formula; symmetry; system; functional; calculated electronic band gap [eV]; experiment
C; R-3m; +0.5% uniaxial strain along [0001]; HSE12s; 0.00; C (diamond, Fd-3m): band gap = 5.45 eV (undoped)
Al2CF2; R-3m; -; TASK; 3.16; -
tetragonal Be₄CsAs₃; P4/mmm; -; QSGW; 1.38; -
MoO2; Pa-3; -; OFR2; 0.00; -
rhombohedral AgRuF₆; R-3; -; PBEsol0; 3.01; -
rhombohedral MnSc₃Mg₂S₈; R-3m; at 1 GPa; HSE; 0.00; -
monoclinic GaScY₂N₄; C2/m; fixed Y₂ScInN₄ cell; LAK; 1.25; -
orthorhombic AlScGa₄Y₂N₈; Amm2; -; r²SCAN50; 5.44; -
monoclinic Ge₂H₂Cl₄; P2₁/c; -; HISS; 6.07; -
tetragonal Hg₂CdMgSe₄; I-42m; +3% (110) biaxial strain; HSE12s; 0.95; -
rhombohedral CdLaPS; R-3m; -; r²SCANh; 1.45; -
tetragonal Al₂CuAgS₄; I-42m; +1.5% (001) biaxial strain; HSE; 2.52; -
monoclinic AuNi₇Ag₂Ca₂; Pm; -; HSE; 0.00; -
monoclinic Sn₃Cl₈; P2₁/c; -; HSE; 2.79; -
BeHg3S2Se2; R3m; -; HSE; 0.49; -
InGaZnO4; R3m; +1.5% shear strain between [11-20] and [1-100]; HSE; 2.99; unstrained InGaZnO4 (R-3m): band gap = 3.27 eV (powder, optical gap)
wurtzite ZnSe; P63mc; -1.5% uniaxial strain along [1-100]; GW (G₀W₀@HSE06); 2.84; unstrained ZnSe (wurtzite, P63mc): band gap = 2.8 eV (300 K, direct)
orthorhombic C₁₈Br₆; Fdd2; -; DD-RSH-CAM; 2.55; -
orthorhombic GaY; Cmcm; -; HSE12s; 0.00; -
orthorhombic Ag₆Au₂As; Immm; fixed Au₂Ag₆Sb cell; GGA-PBEsol; 0.00; -
monoclinic AlTlZn₂Cl₄; Cm; fixed Hg₂TlAlCl₄ cell; GGA-PBEsol; 0.66; -
tetragonal Ni₂CoAlC; P4/mmm; -; r²SCAN; 0.00; -
monoclinic ReNbSe₄; Pm; -; DFT-LDA; 0.61; -
cotunnite-type CdF₂; -; -; evGW@r²SCAN; 6.59; CdF2 (Fm-3m): band gap = 8.0 eV (approximate value)
tetragonal ZnPt₃Sr₂Sb₄; P-4m2; -; HSE; 0.00; -
tetragonal ZnCo₂W; P4/mmm; -; r²SCAN-L; 0.00; -
orthorhombic Li₅NBr₂; Immm; -; LAK; 2.83; -
monoclinic C₂Cl₆Se; P2₁/m; at 3 GPa; HSE06+D3(BJ); 2.29; -
orthorhombic AgS₂TaO₇; Cmcm; +1.6% biaxial strain in (100), no Poisson relaxation; HSE06+D3(BJ); 3.63; -
rhombohedral GaSb₂Se; R3m; shear strain of +3.6% between the [0001] and [11-20] directions; HSE06+D3(BJ); 0.00; -
orthorhombic Mo₅W₃; Imm2; fixed Nb₃Mo₅ cell; HISS; 0.00; -
alpha-cristobalite SiO₂; -; shear strain of +4.5% between the [001] and [100] directions; mBEEF; 6.25; unstrained SiO2 (phase not stated): band gap = 9.0 eV (indirect)